Simulation summary

| Formula | Space group | Case | Theory | Remark | Result | expt. |
|---|---|---|---|---|---|---|
| α-BeCl₂ | - | +1.5% axial strain in the [001] direction | PBE0@PBE | - | theoretical band gap 8.63 eV | - |
| BC₂N | P222₁ | +2% axial strain in the [001] direction | GW (G₀W₀@PBE) | - | theoretical band gap 3.67 eV | unstrained BC2N (phase not stated): band gap = 2.0 eV |
| SnHf₂SiO₈ | Cmm2 | - | r2SCAN+rVV10 | - | hole mass (harmonic mean over directions) 2.027 m_e | - |
| CaFeSi₂O₆ hedenbergite | - | magnetic moments reversed on every other (001) plane | r2SCAN | - | largest spin moment on one atom 3.647 μB | - |
| HgBa₂MnO₄ | P4/mmm | - | SevenNet-l3i5 (machine-learned potential) | - | shear modulus (Hill average) 21.60 GPa; Young's modulus (Hill average) 52.51 GPa; elastic constant C11 100.6 GPa; elastic constant C12 42.89 GPa; elastic constant C13 9.71 GPa; elastic constant C33 25.74 GPa | - |
| TiVSi | R3m | at 12 GPa | PET-OMat-S (machine-learned potential) | - | volume 14.5 Å³ per atom | - |
| rock-salt BaO | Fm-3m | - | r2SCAN | - | lattice constant a 5.584 Å; density 5.851 g/cm³; mean distance to the nearest neighbour 2.792 Å; shortest distance from Ba to its first shell of neighbours 2.792 Å; longest distance from Ba to its first shell of neighbours 2.792 Å | a = 5.539 Å (NaCl type, 298 K), density = 5.992 g/cm³ (cubic, single crystal, 298 K) |
| SnHgSeTe | P4/mmm | - | PBEsol | - | density of states within about 0.2 eV of the Fermi level 0.260 states/eV per atom; mean Fermi velocity 7.855 10⁵ m/s | - |
| Co₂GeSi | P2₁ | applied [001]–[010] shear of +1.5% | MACE-MPA-0 (machine-learned potential) | - | energy relative to the unstrained cell 0.896 meV/atom; shear stress 1.659 GPa | - |
| Sn₂GeS₃ | P3̄m1 | - | PBEsol | doubtful: it includes the strain energy of another functional's geometry | formation energy -0.37 eV per atom | - |
| LaScBi₂O₆ | R3 | - | HSE06 | - | theoretical smallest direct gap 4.218 eV | - |
| α-Ga₄GeO₈ | - | - | PBE | - | volume 11.4 Å³ per atom | volume = 10.84 Å³/atom (diffraction) |
| GeSiO₄ | Imm2 | P = 5 GPa | r2SCAN | doubtful | hole mass (harmonic mean over directions) 1.984 m_e | - |
| HfSSe | P21/m | +1.6% uniaxial strain along [001], other dimensions held | SevenNet-l3i5+D3(BJ) (machine-learned potential) | without LO-TO splitting | highest zone-center phonon frequency 312 cm⁻¹ | - |
| Mn₂Co₂SiGe | Pmc2₁ | - | PBE | - | net magnetic moment 1.21 μB per atom | - |
| Lu₂ZnS₄ | Fd3̄m | at the lattice parameters of Lu₂CdS₄ | PET-OMat-S+D3(BJ) (machine-learned potential) | - | shear modulus (Hill average) 30.77 GPa; Young's modulus (Hill average) 76.83 GPa; elastic constant C11 84.62 GPa; elastic constant C12 34.00 GPa; elastic constant C44 35.06 GPa; Poisson's ratio (Hill average) 0.248 | - |